DFT results

crystal  symmetry  case  theory  remark  result  experiment
Pd4Sn  I4/m  -  r2SCAN meta-GGA  -  magnetic moment 0.00 μB per atom  -
MoS2, doped with 10^19.3 cm⁻³ Nb, grown at 700 °C with anion share 0.3  -  -  Ours   (r2SCAN)  an upper limit  log10 of the compensating charge concentration in cm⁻³ 12  -
Ca3BN3  P4/mmm  -  HSE06 hybrid DFT  -  theoretical smallest direct gap 1.34 eV  -
Rh-covered Ru(0001)  -  -  Ours   (PBE)  -  ε_d − E_F -2.10 eV; lowest energy of exchange with the subsurface layer 0.35 eV; overpotential for oxygen electroreduction 1.29 V; HER overpotential 0.25 V  -
Pb3I4Br2  R-3m  -  r2SCAN+rVV10  -  ΔE_f -0.82 eV/atom  -
MoNbSi4  P6_422  -  r2SCAN meta-GGA  -  volume per atom 13.9 Å³ per atom  -
KTh4Ni4  Pmmn  no spin  r2SCAN+rVV10  -  ρ_calc 8.80 g/cm3; atomization energy per atom 5.37 eV/atom; DOS at the Fermi level 0.795 per eV per atom  -
Si: the Si(001) surface with 4 N and 2 H added, structure 8160f4  -  -  r2SCAN meta-GGA  -  energy relative to the starting structure -0.65 eV  -
ZnTe doped to 10^19.5 cm⁻³ with lithium, grown at 1000 °C in 10^0 bar of hydrogen with the anion chemical potential a fraction 0.8 of the way from the anion-poor to the anion-rich limit, and subsequently annealed at 450 °C  -  -  HSE (33% exact exchange) defect and phase energies in mass action  -  base-10 logarithm of the equilibrium solubility in cm⁻³ 20.46; dopant supersaturation -0.185 eV  -
Pt3B12S8  R-3m  -  r2SCAN meta-GGA  -  elastic shear modulus 62 GPa; E-modulus 158 GPa  -
CuHf2Sb3(110)  P-4m2  another cut  DFT (PBE)  -  surface energy γ 0.96 J/m²  -
1H-AlCaSi  -  -  r2SCAN meta-GGA  -  theoretical band gap E_g 0.00 eV  band gap 0 eV (a metal, no gap)
antiperovskite Ca3SnO  Pm-3m  (110) surface, another cut  r2SCAN meta-GGA  may be polar  surface energy γ 1.41 J/m²  -
AuBa  Cmcm  -  DFT (PBE)  -  magnetic moment 0.00 μB per atom  -
RhOF  P21/c  -  r2SCAN meta-GGA  -  ΔE_f -1.28 eV/atom  -
threefold-coordinated oxygen vacancy adjacent to Sn and Zr in polar HfO2 at Δμ(O) = −3 eV  -  -  VASP (PBEsol, Makov-Payne)  -  trap depth of the first electron 2.71 eV; optical ionisation energy of the first captured electron 3.87 eV; E_b 0.155 eV  -
NbSnS2(0001)  P-3m1  -  r2SCAN meta-GGA  -  electron work function 6.12 eV  -
Y2Si4CN6  P6_3  -  r2SCAN meta-GGA  -  volume per atom 11.8 Å³ per atom  -
cubic antiperovskite BiBa3N  -  -  r2SCAN+rVV10  -  theoretical smallest direct gap 0.07 eV  -
Ga2MgSe4  R-3m  -  HSE06+D3  -  theoretical smallest direct gap 1.37 eV; ρ_calc 4.92 g/cm3; ΔE vs. competing phases 9 meV per atom  band gap 2.2 eV (290 K, optical absorption)
GaSe:Cd (N_Cd = 10^17.4 cm⁻³, T_growth = 750 °C, anion share = 1)  -  -  HSE06 defect energies in mass action  -  log10 of the hole concentration in cm⁻³ 16.03; log10 of the compensating charge concentration in cm⁻³ 14.55; base-10 logarithm of the equilibrium solubility in cm⁻³ 16.74; dopant supersaturation 0.248 eV  -
Th2SbO2  I4/mmm  (103) surface  r2SCAN meta-GGA  -  surface energy γ 0.97 J/m²  -
SiC: 4H-SiC with 2 Al and 3 C added, and 2 Si removed, in charge state −1, structure 20c730  -  -  Ours   (PBEsol)  -  energy relative to the starting structure -7.22 eV  -
AgCuZnI4  I-4  -  HSE06 hybrid DFT  -  theoretical band gap E_g 3.00 eV  -
low-temperature Ir2LaSi2  -  H interstitial defect (H_i)  r2SCAN meta-GGA  -  interstitial hydrogen binding energy -0.52 eV; effective volume of one added hydrogen atom 2.3 Å^3; change in total cell magnetisation on addition of one hydrogen atom 0.00 μ_B  -
PdBaAs  P2_13  -  r2SCAN meta-GGA  -  ρ_calc 6.77 g/cm3; ΔE vs. competing phases 5 meV per atom; atomization energy per atom 4.06 eV/atom; DOS at the Fermi level 0.28 per eV per atom  -
Sc2Zn2Cu5S8  Pm  -  r2SCAN meta-GGA  -  ρ_calc 4.34 g/cm3; ΔE vs. competing phases 23 meV per atom; atomization energy per atom 4.17 eV/atom; DOS at the Fermi level 0.14 per eV per atom  -
Ca4CdO5  C2/m  -  r2SCAN meta-GGA  -  ΔE_f -2.84 eV/atom  -
GaP doped to 10^17.1 cm⁻³ with zinc, grown at 700 °C in 10^−2 bar of hydrogen with the anion chemical potential a fraction 0.55 of the way from the anion-poor to the anion-rich limit, and subsequently annealed at 500 °C  -  -  Ours   (r2SCAN)  an upper limit  log10 of the compensating charge concentration in cm⁻³ 12  -
Ba2ZnPN  C2/m  -  r2SCAN+rVV10  -  volume per atom 26.3 Å³ per atom  -
Ba2RhTaO6  Fm-3m  -  r2SCAN meta-GGA  -  theoretical smallest direct gap 1.53 eV  -
CsLiIr4Si3  P4/mmm  -  DFT (PBE)  -  ΔE_f -0.49 eV/atom  -